HSE06 gives BiO₂Sr₂Te₃Y (Cm) ((001) in-plane biaxial strain of -1.2%) a V/N of 27.5 Å3/atom.
r2SCAN predicts that InTe₂ (P-3m1) has a V/N of 30.4 Å3/atom.
SevenNet-l3i5 (machine-learned potential) predicts that In₅NPSb₃ (Cm) has a V/N of 29.4 Å3/atom.
MACE-MPA-0 (machine-learned potential) gives TaTiNbW4Cr (R-3m) (R-3m order with 0% unlike pairs) a V/N of 16.1 Å3/atom.
LDA predicts that SbInSeTe2 (R3m) has a V/N of 28.6 Å3/atom.
MACE-MPA-0 (machine-learned potential) predicts that Al₄Co₂Pt (R-3m) has a V/N of 13.5 Å3/atom.
SevenNet-0 (machine-learned potential) predicts that As₇In₈Sb (P-4m2) ((001) in-plane biaxial strain of +2.4%) has a V/N of 31.1 Å3/atom.
r2SCAN predicts that GeHf₂Pt (P2₁/m) has a V/N of 18.9 Å3/atom.
r2SCAN predicts that monoclinic O₄WZn (at 10 GPa) has a V/N of 10.5 Å3/atom. Experimentally, O4WZn (P2/c) at ambient pressure has a volume of 11.03 Å³/atom (diffraction).
r2SCAN predicts that CuAl2-type CuIn₂ has a V/N of 19.6 Å3/atom.
rev-vdW-DF2 predicts that C₂GeSi (R3m) ((0001) in-plane biaxial strain of -1%) has a V/N of 11.9 Å3/atom.
PET-MAD-S 1.6 (machine-learned potential) gives delta′-NTi₂ (uniaxial [001] strain of -1.2%) a V/N of 12.5 Å3/atom. Experiment gives unstrained NTi2 (I41/amd) a volume of 12.58 Å³/atom (diffraction).
PET-OMat-S (machine-learned potential) gives Ge₂Ir₃Pd (P-6m2) a V/N of 14.8 Å3/atom.
PBEsol predicts that CCoGaMo (P-3m1) has a V/N of 11.6 Å3/atom.
r2SCAN+rVV10 gives α-WB (I41/amd) (+1.5% uniaxial strain along [100]) a V/N of 10.4 Å3/atom. Experimentally, unstrained WB (I41/amd) has a volume of 10.27 Å³/atom (diffraction).
MEAM (force field) predicts that Fe₃Ni₅ (R-3m) ((0001) in-plane biaxial strain of +1.6%) has a V/N of 11.6 Å3/atom.
PBEsol gives BaCaNi₂Si₂ (P4mm) a V/N of 21.9 Å3/atom.
r2SCAN+D3(BJ) predicts that W2MoS2Se2Te2 (P3m1) has a V/N of 21.7 Å3/atom.
r2SCAN gives Si₂Sr₃Zn₄ (C2/m) a V/N of 24.2 Å3/atom.
HSE06 predicts that chalcopyrite As₂SnZn (I-42d) ((001) in-plane biaxial strain of -0.75%) has a V/N of 25.3 Å3/atom. In the lab, unstrained As2SnZn (I-42d) shows a volume of 25.04 Å³/atom (diffraction).
MACE-MPA-0+D3(BJ) (machine-learned potential) gives zinc-blende MgSe (F-43m) a V/N of 26.1 Å3/atom.
LDA predicts that Cd₂PtSr (Cmcm) has a V/N of 22.2 Å3/atom.
HSE06 gives NiRh₂Ru₇ (P3m1) a V/N of 13.0 Å3/atom.
PBEsol gives CdPb₄S₄Se (R3m) (uniaxial [11-20] strain of +0.75%) a V/N of 25.0 Å3/atom.
MACE-MPA-0 (machine-learned potential) gives O₆Ta₂Zn (P4₂/mnm) ((100) in-plane biaxial strain of +1.5%) a V/N of 12.0 Å3/atom. When unstrained O6Ta2Zn (Pbcn) is measured, the volume is 11.32 Å³/atom (diffraction).
LDA predicts that SeSi (Imma) has a V/N of 25.5 Å3/atom.
r2SCAN gives LiSc2BiO6 (R3) (R3 order with 25% unlike pairs) a V/N of 11.9 Å3/atom.
PBEsol gives RuNi6Cu5 (Immm) a V/N of 11.0 Å3/atom.
r2SCAN predicts that AsBa₂Bi₂Ca₂Cd₂P (Cm) has a V/N of 31.3 Å3/atom.
r2SCAN gives CoLu (Cmcm) a V/N of 18.4 Å3/atom.
PBEsol gives Fe₂Ge₂U (I4/mmm) (remark: doubtful) a V/N of 15.0 Å3/atom.
MACE-MPA-0 (machine-learned potential) gives Al₄As₂CdP₂S (Pm) ((001) in-plane biaxial strain of +0.75%) a V/N of 22.9 Å3/atom.